First-principles data

Cd3Hg2STe4 (Cm) was studied in DFT-PBEsol, where its V/N equals 32 Å³ per atom.

SnHf3O8 (P3m1) was studied in DFT-PBEsol, where its V/N equals 30 Å³ per atom.

RbWO3 (Pm-3m) was studied in DFT (LDA), where its V/N equals 12 Å³ per atom.

Within PET-OMAD-S (machine-learned potential), scheelite-type NaReO4 is found to have a V/N of 14 Å³ per atom.

ScAlSb2 (R3m) was studied in DFT-PBE, where its V/N equals 33 Å³ per atom.

Al4As3P (P-43m) was studied in PET-MAD-S 1.6 (machine-learned potential), where its V/N equals 22 Å³ per atom.

Zn2SSe (P3m1) was studied in PET-OMat-S (machine-learned potential), where its V/N equals 22 Å³ per atom.

TaNi3 (Pmmn) was studied in DFT-PBE, where its V/N equals 12 Å³ per atom. When TaNi3 (Pmmn) is measured, the volume is 12.22 Å³/atom (diffraction).

Zr3V (Fm-3m) was studied in DFT-PBE, where its V/N equals 21 Å³ per atom.

SrI2 (Pnma) was studied in PBE+D4, where its V/N equals 42 Å³ per atom. As measured, it has a volume of 42.38 Å³/atom (diffraction).

Within PET-OMAD-S (machine-learned potential), GaAl2P3 (I-4m2) is found to have a V/N of 20 Å³ per atom.

Within DFT-PBE, BaSr3Si8 (R32) is found to have a V/N of 24 Å³ per atom.

CdAuP3 (C2/m) was studied in DFT-PBEsol, where its V/N equals 20 Å³ per atom.

Within rev-vdW-DF2, GeTiO3 (R-3) is found to have a V/N of 14 Å³ per atom.

Al2B3As5 (R3m) was studied in DFT-PBEsol, where its V/N equals 17 Å³ per atom.

Within MACE-MPA-0+D3(BJ) (machine-learned potential), YScAl2N4 (I-4m2) is found to have a V/N of 11 Å³ per atom.